1. Ru2CoNiSi8 in Cm, No. 8, -3% uniaxial strain parallel to [001]: DFT (PBEsol) volume 13.4 Å³/atom
2. ordered Sc0.25Al0.25In0.5N in P2/m, No. 10, (001) plane strained biaxially by +1%: DFT (PBE) lowest optical phonon at the zone centre (negative if imaginary) 113.7 cm⁻¹
3. Ge2SbAsTe5 in P3m1, No. 156: DFT (LDA) (remark: doubtful: the gap is so narrow that the bands may be inverted) electron effective mass 0.11 m_e
4. C54-TiSi2, +2% [010] uniaxial strain, lateral dimensions fixed: DFT (PBEsol) mean distance to the nearest neighbour 2.529 Å, shortest distance from Si to its first shell of neighbours 2.522 Å, longest distance from Si to its first shell of neighbours 2.811 Å
5. SnPbZr2O6 in Pmm2, No. 25, +1.5% uniaxial strain parallel to [010]: DFT (PBE) calculated band gap 1.64 eV
6. ordered PdGe0.5Si0.5 in Pmc21, No. 26: DFT (PBE) (remark: doubtful: it includes the strain energy of another functional's geometry) formation energy -0.46 eV/atom
7. rhombohedral Sb, (0001) plane strained biaxially by -2%: DFT (PBE) mean Fermi velocity 6.465 10⁵ m/s
8. W3TaS4Se4 in P3m1, No. 156, (0001) plane strained biaxially by +1.6%: PBE+D3(BJ) density of states within about 0.4 eV of the Fermi level 0.193 states/eV per atom, energy relative to the unstrained cell 7.278 meV/atom, mean in-plane stress, positive in tension 3.890 GPa
9. simple cubic Ge in Pm-3m, No. 221: SCAN bulk modulus 79 GPa [measured: Ge (Fd-3m): bulk modulus = 75.2 GPa (single crystal, 298 K, from single-crystal stiffnesses)]
10. Li6AsO5Cl in F-43m, +2.25% biaxial strain in the (001) plane, other dimensions held: rSCAN energy relative to the unstrained cell 4.802 meV/atom, mean in-plane stress, positive in tension 2.914 GPa
11. GeC5 in P3m1, No. 156: DFT (PBEsol) electron effective mass 0.45 m_e
12. ScAlO3 in R32, No. 155: DFT (r2SCAN) volume 10.1 Å³/atom [measured: ScAlO3 (Pnma): volume = 9.30 Å³/atom (293 K, diffraction)]
13. InP, -1.5% uniaxial strain parallel to [110]: GW (G0W0 from PBE) calculated band gap 1.24 eV [measured: unstrained InP (F-43m): band gap = 1.35 eV (300 K)]
14. ordered TlAlS0.5Se1.5 in P3m1, No. 156: hybrid DFT (HSE06) calculated smallest direct gap 1.357 eV
15. ordered Hg0.5Zn0.5Se0.5Te0.5 in R3m, No. 160, (10-10) plane strained biaxially by -1%: SevenNet-l3i5 (machine-learned potential) lowest optical phonon at the zone centre (negative if imaginary) 28.21 cm⁻¹
16. MoRu2Al in Fm-3m, No. 225, at 3 GPa: DFT (PBEsol) lowest optical phonon at the zone centre (negative if imaginary) 157.1 cm⁻¹
17. Ga5AlP3As3 in Pmm2, No. 25, -2% uniaxial strain parallel to [001]: DFT (PBE) hole mass (harmonic mean over directions) 0.174 m_e
18. YSc2GaN4 in C2/m, No. 12, -2.4% uniaxial strain parallel to [001]: DFT (PBEsol) calculated smallest direct gap 0.247 eV
19. Cs2ZrF4Br2 in P4/mmm, No. 123, -1% uniaxial strain parallel to [001]: SCAN density of states at the Fermi level 0.432 states/eV per atom
20. wurtzite LiBr: DFT (PBE) calculated band gap 5.01 eV [measured: LiBr (Fm-3m): band gap = 7.6 eV]
21. MnCo2Ni in Pmma, No. 51, +1% uniaxial strain parallel to [010]: MEAM (force field) energy relative to the unstrained cell 0.547 meV/atom, uniaxial stress, positive in tension 1.576 GPa
22. Cd5S3Se2 in Cm, +3% biaxial strain in the (001) plane: RPBE+D3 hole mass (harmonic mean over directions) 0.259 m_e
23. HfZrTi2O8 in C2/m, +1% biaxial strain in the (100) plane: DFT (r2SCAN) volume 11.6 Å³/atom
24. ZrV2HfSi4 in Pmm2, at 4 GPa: DFT (r2SCAN) volume 15.2 Å³/atom
25. ordered In0.4Ga0.2Al0.4P in Cm, No. 8, (010) plane strained biaxially by -3%: HSE06@PBE calculated smallest direct gap 2.348 eV
26. PtNi in P4/nmm, No. 129, at the lattice parameters of RuNi: DFT (PBEsol) calculated band gap 0.00 eV [measured: unstrained Pt0.5Ni0.5 (alloy, disordered fcc, Fm-3m): band gap = 0 eV (a metal, no gap)]
27. TiPtS4 in P3m1, No. 156: MACE-MPA-0+D3(BJ) (machine-learned potential) (remark: without LO-TO splitting) highest zone-center phonon 369 cm-1
28. YInGa2Al2N6 in Cm, No. 8: HSE06@PBE calculated smallest direct gap 2.851 eV
29. LiNiOS in R3m, at 8 GPa: DFT (LDA) density of states within about 0.2 eV of the Fermi level 0.521 states/eV per atom, mean Fermi velocity 2.963 10⁵ m/s
30. ZrSi3O8 in P3m1, No. 156: DFT (LDA) formation energy -3.01 eV/atom
31. Cs2RbI3 in I4/mmm, No. 139: WC electron effective mass 0.34 m_e
32. ordered Mg0.5Zn0.5O in R3m, No. 160, at 6 GPa: DFT (PBE) lowest optical phonon at the zone centre (negative if imaginary) 112.4 cm⁻¹, mean electronic relative permittivity 3.756